Calculated properties

compound & space group & case & theory & remark & highest phonon wavenumber at q = 0 (without LO–TO splitting) [cm⁻¹] & measured \\
\hline
La$_{4}$Pd$_{2}$Zn$_{2}$BC & I4/mmm, no. 139 & +2.4% [100] uniaxial strain, lateral dimensions fixed & PBEsol & without LO-TO splitting & 803 & - \\
beta-Si3N4 & P63/m & - & r²SCAN & without LO-TO splitting & 1069 & highest zone-centre phonon 1047 cm⁻¹ (Raman) \\
ordered Zr$_{0.5}$Ti$_{1.5}$Ge & I4mm, no. 107 & - & PBEsol & without LO-TO splitting & 318 & - \\
BiNbO$_{4}$ & I4$_{1}$/amd, no. 141 & - & PBEsol & without LO-TO splitting & 866 & BiNbO4 (Pnna): highest zone-centre phonon 894 cm⁻¹ (powder, Raman scattering at room temperature) \\